compound, space group, system, method, remark, result, experiment
C6H10N2O4, "Ibam, No. 72", under 4 GPa pressure, HSE06+D3, -, mean atomic volume 7.1 Å³/atom, "C6H10N2O4 (Ibam) at ambient pressure: volume 8.17 Å³/atom (293 K, diffraction)"
Ti2Sn, P63/mmc, -2.4% biaxial strain in the (10-10) plane, r2SCAN+SOC, -, electronic density of states near the Fermi level (within about 0.2 eV) 0.468 states/eV per atom; energy relative to the unstrained structure 17.02 meV/atom; avg. in-plane stress (+ = tension) -6.473 GPa, -
Ge3Mg4Sr, "P4/mmm, No. 123", -, SCAN+rVV10, -, electronic density of states near the Fermi level (within about 0.2 eV) 0.131 states/eV per atom, -
Cu2LuMg, "Amm2, No. 38", -, PBEsol, -, calculated energy gap 0.00 eV, -
Pb2Sn2MgS5, R3m, -, BEEF-vdW, doubtful: it includes the strain energy of another functional's geometry, enthalpy of formation -0.69 eV atom⁻¹, -
Ti5Si, Cmmm, -, HSE06, -, calculated energy gap 0.00 eV, -
CdCo7O8, "P3m1, No. 156", -, MACE-MPA-0 (machine-learned potential), not the ground state, lowest ω_opt(Γ) (< 0 if imaginary) 33.87 cm^-1, -
Mn5Ga2Al, I4/mmm, -, HISS, not the ground state, electronic density of states near the Fermi level (within about 0.2 eV) 0.402 states/eV per atom; spin polarisation in the vicinity of the Fermi level -43.66 %; maximum local spin moment 3.665 μ_B, -
Ta4InGa, C2/m, -1% biaxial strain in the (001) plane, r²SCAN, -, electronic density of states near the Fermi level (within about 0.2 eV) 0.773 states/eV per atom; energy relative to the unstrained structure 2.614 meV/atom; avg. in-plane stress (+ = tension) -2.389 GPa, -
ordered Ba0.5Sr0.5Ga3Al0.5In0.5, "Imm2, No. 44", "+2% biaxial strain parallel to (010), zero out-of-plane strain", PET-MAD-S 1.6 (machine-learned potential), -, energy relative to the unstrained structure 6.641 meV/atom; avg. in-plane stress (+ = tension) 2.202 GPa, -
CoHfMnRh, "F-43m, No. 216", [001] axis strained uniaxially by -0.5%, PBEsol, -, electronic density of states near the Fermi level (within about 0.2 eV) 0.532 states/eV per atom; mean Fermi speed 3.111 10⁵ m/s; spin polarisation in the vicinity of the Fermi level 8.04 %; maximum local spin moment 3.426 μ_B; energy relative to the unstrained structure 0.068 meV/atom; uniaxial stress σ (positive in tension) -0.366 GPa, -
Pt2PdMn3, P3m1, spins ferromagnetic, PBEsol, -, mean atomic volume 13.8 Å³/atom, -
MoGaF6, Fm-3m, -, HSE06, -, total magnetic moment per atom 0.38 μB/atom, -
TiPdGe, F-43m, -, SevenNet-0 (machine-learned potential), -, compression modulus 123 GPa, -
A15 SiV3, -, -, LDA, -, electronic density of states near the Fermi level (within about 0.2 eV) 1.567 states/eV per atom, -
C2H6Zn, "P21/c, No. 14", under 6 GPa pressure, r2SCAN+rVV10, -, hole effective mass (harmonic mean over directions) 1.409 mₑ, -